DFT-HSE06 predicts that ordered CsAuTe₀.₅Se₀.₅ in C2/m (2 + 2 superlattice) has a V/N of 41.7 Å^3/atom.
DFT-r2SCAN gives Zr₄Mn in I4/m a V/N of 20.5 Å^3/atom.
DFT-PBEsol gives CoPdNi6Ge4 in P4mm (2 + 2 superlattice) a V/N of 12.3 Å^3/atom.
SevenNet-l3i5 (machine-learned potential) gives IrCo₂Ni₂ in P4/n (2 + 2 superlattice) a V/N of 11.4 Å^3/atom.
PET-OMAD-S (machine-learned potential) predicts that Ag₂AuIn in P3m1 has a V/N of 18.1 Å^3/atom.
MACE-MPA-0+D3(BJ) (machine-learned potential) predicts that Sr₂OTe in P4/nmm has a V/N of 26.6 Å^3/atom.
DFT-PBEsol predicts that MgVIrZn in F-43m has a V/N of 14.1 Å^3/atom.
optB88-vdW gives CuInTe₂ (copper indium ditelluride) in Pmn2₁ a V/N of 32.3 Å^3/atom. When CuInTe2 (I-42d) is measured, the volume is 29.33 Å³/atom (diffraction).
PET-OMat-S (machine-learned potential) predicts that PdNi₃ in P6₃/mmc has a V/N of 12.0 Å^3/atom.
PET-OMat-S (machine-learned potential) gives ordered NaCuBr₀.₅Cl₀.₅I in P3m1 (1 + 1 superlattice) a V/N of 30.6 Å^3/atom.
MACE-MPA-0 (machine-learned potential) gives antiperovskite Sr₃SnO in Pm-3m a V/N of 27.5 Å^3/atom.
DFT-PBEsol predicts that Fe₂CoNi₂Ir₇ in Cmm2 (2 + 2 superlattice) has a V/N of 12.7 Å^3/atom.
BLYP gives cubic titanium disulphide a V/N of 21.3 Å^3/atom. Measurements on TiS2 (C2/m) find a volume of 39.12 Å³/atom (diffraction).
PET-OMAD-S (machine-learned potential) predicts that CrB-type titanium monoboride has a V/N of 10.4 Å^3/atom. Measurements on TiB (Pnma) find a volume of 10.67 Å³/atom (diffraction).
MACE-MPA-0 (machine-learned potential) predicts that Heusler NbCo₂Al in Fm-3m has a V/N of 13.0 Å^3/atom.
DFT-HSE06 predicts that AgAlGaS3Br in Cm (1 + 1 superlattice) has a V/N of 24.2 Å^3/atom.
MACE-MPA-0 (machine-learned potential) predicts that Ni₃Pt in I4/mmm has a V/N of 12.2 Å^3/atom.
optPBE-vdW predicts that BaAuAs in P6₃/mmc has a V/N of 28.3 Å^3/atom.
DFT-r2SCAN gives ordered PdPtSi₀.₅Ge₀.₅ in P3m1 (1 + 1 superlattice) a V/N of 15.6 Å^3/atom.
MS-B86bl predicts that marcasite-type ruthenium dinitride has a V/N of 9.0 Å^3/atom.
DFT (LDA) gives B1 indium monophosphide a V/N of 20.3 Å^3/atom. As measured, InP (F-43m) has a volume of 25.27 Å³/atom (diffraction).
DFT-PBEsol gives Ni2TeSe3S3 in P31m (1 + 1 superlattice) a V/N of 18.1 Å^3/atom.
DFT-HSE06 gives HfPd in P4/nmm a V/N of 18.3 Å^3/atom.
r2SCAN+D3(BJ) gives ordered Mg₂Zn₀.₅Hg₀.₅As₂ in P3m1 (1 + 1 superlattice) a V/N of 20.4 Å^3/atom.